Computed values

CaS2C2O6H6 in R-3, No. 148
functional: SOGGA
remark: doubtful
directional harmonic mean hole mass ⟨1/m_h*⟩⁻¹: 6.731 m_0

CaSiCl6 in R-3, No. 148
functional: PET-MAD-S 1.6 (machine-learned potential)
V/N: 23.6 A^3/atom

Mg2ScVO6 in R3
functional: SevenNet-l3i5 (machine-learned potential)
remark: without LO-TO splitting
maximum zone-center phonon frequency (no LO-TO splitting): 695 1/cm

zirconium triselenide in P21/m, No. 11, +0.8% uniaxial strain along [001]
functional: rev-vdW-DF2
V/N: 24.0 A^3/atom
experiment: unstrained ZrSe3 (P21/m): volume = 23.89 Å³/atom (diffraction)

Li8SnSiO8 in Amm2, No. 38
functional: DFT-HSE06
ΔE_f: -2.20 eV per atom

Ca3SnF2 in Cmcm
functional: DFT-PBEsol
ΔE_f: -2.30 eV per atom

RbSeO2F in P21/m, No. 11, +0.8% biaxial strain in the (001) plane
functional: DFT-r2SCAN
V/N: 20.4 A^3/atom

K2LiSb in Cmcm, No. 63
functional: PET-MAD-S 1.6 (machine-learned potential)
G_H: 6.09 GPa
E_VRH: 16.07 GPa
Poisson's ratio (Voigt–Reuss–Hill average): 0.320
isotropic aggregate V_P: 3.094 km s⁻¹
isotropic aggregate V_S: 1.590 km s⁻¹
elastic-constant Debye temperature T_D: 161.1 K

delafossite ScCuO2 in R-3m, No. 166, +4.5% biaxial strain in the (11-20) plane, other dimensions held
functional: DFT-r2SCAN
remark: doubtful
directional harmonic mean hole mass ⟨1/m_h*⟩⁻¹: 1.164 m_0

V2GeO6 in C2/m, No. 12, spins ferromagnetic
functional: DFT-HSE06
largest atomic spin magnetic moment: 0.984 Bohr magnetons

orthorhombic bismuth(III) selenide
functional: DFT-r2SCAN
d_max from Se to its first coordination shell: 3.212 Å

silver difluoride in Cmce, No. 64, +1.5% biaxial strain in the (010) plane, other dimensions held
functional: rVV10
D(E) averaged from about 0.2 eV below to about 0.2 eV above E_F: 0.609 states/eV per atom
E(ε) − E(0): 3.001 meV per atom
half-trace of the in-plane stress tensor (compression negative): 2.221 GPa

Li2AgF3 in P-3m1, at 1.5 GPa
functional: DFT-PBEsol
remark: doubtful
directional harmonic mean hole mass ⟨1/m_h*⟩⁻¹: 2.849 m_0

In3Al3As4P2 in Cm
functional: r2SCAN-L
remark: doubtful: it includes the strain energy of another functional's geometry
ΔE_f: -0.47 eV per atom

Mn5Pt3 in P4/mmm, No. 123
functional: PBEsol+DMFT
calculated bandgap energy: 0.00 eV

Ag9Cu in P4/m, No. 83, -1.5% biaxial strain in the (100) plane
functional: DFT-PBEsol
D(E) averaged from about 0.2 eV below to about 0.2 eV above E_F: 0.261 states/eV per atom
E(ε) − E(0): 2.965 meV per atom
half-trace of the in-plane stress tensor (compression negative): -2.092 GPa

Zr2PdS6 in P-1, on the lattice of Ti2PdS6
functional: rev-vdW-DF2
remark: doubtful: the gap is so narrow that the bands may be crossed or inverted
calculated bandgap energy: 0.03 eV

ZnPtO3 in Cmmm
functional: MACE-MPA-0 (machine-learned potential)
remark: without LO-TO splitting
maximum zone-center phonon frequency (no LO-TO splitting): 624 1/cm

Ti6ZnSn in P4/mmm
functional: DFT-PBEsol
ΔE_f: -0.23 eV per atom

C4H9PO4S in Pc
functional: HSE06+D3
V/N: 10.9 A^3/atom

Zn2HgS3 in P1
functional: PET-OMat-S (machine-learned potential)
ΔE_f: -0.42 eV per atom

Si5C3 in P-4m2, No. 115, on the lattice of Ge5C3
functional: GFN1-xTB (tight binding)
D(E) averaged from about 0.2 eV below to about 0.2 eV above E_F: 0.449 states/eV per atom

ordered GaTe0.25Se0.75 in Cm, No. 8, +1.6% uniaxial strain along [010]
functional: rev-vdW-DF2
conduction-band effective mass: 0.09 m_0

NaNbWO6 in P-421m, No. 113, -1% biaxial strain in the (001) plane
functional: DFT-HSE06
V/N: 12.3 A^3/atom

hcp iron in P63/mmc, No. 194, spins 120° spiral
functional: DFT-PBEsol
remark: doubtful
D(E) averaged from about 0.4 eV below to about 0.4 eV above E_F: 1.274 states/eV per atom
largest atomic spin magnetic moment: 0.050 Bohr magnetons
experiment: Fe (γ, Fm-3m): ordered moment = 0.7 μB (for Fe, neutron diffraction)

Sc2Bi2Sb2Te9 in Cm, No. 8, at 1 GPa
functional: PET-MAD-S 1.6+D3(BJ) (machine-learned potential)
V/N: 31.6 A^3/atom

Ta4Rh in I4/m, +3% biaxial strain in the (001) plane
functional: DFT-PBEsol
V/N: 17.2 A^3/atom

laughing gas in Pnma, No. 62, at 8 GPa
functional: HSE06+D3
a-axis length: 5.391 Å
lattice constant b: 4.941 Å
lattice parameter c: 4.977 Å
volumetric mass density: 2.205 g/cm³
nearest-neighbor distance averaged over all atoms: 1.142 Å
min. O–1NN distance: 1.183 Å
experiment: N2O (solid, Pa-3) at ambient pressure: density = 1.605 g/cm³ (78 K)

Sn3Pb5O8 in Cm
functional: evGW0@r2SCAN
calculated lowest direct bandgap: 2.462 eV

BaIn2O4 in I4/mmm, No. 139
functional: rev-vdW-DF2
conduction-band effective mass: 0.27 m_0

Ba2UZnO6 in Fm-3m, No. 225, +3% biaxial strain in the (001) plane
functional: DFT-PBEsol
V/N: 15.0 A^3/atom

MgGeTeO6 in P312, No. 149
functional: SevenNet-l3i5 (machine-learned potential)
second-order elastic constant C44: 44.17 GPa
Poisson's ratio (Voigt–Reuss–Hill average): 0.270
isotropic aggregate V_P: 6.098 km s⁻¹
isotropic aggregate V_S: 3.423 km s⁻¹
elastic-constant Debye temperature T_D: 505.0 K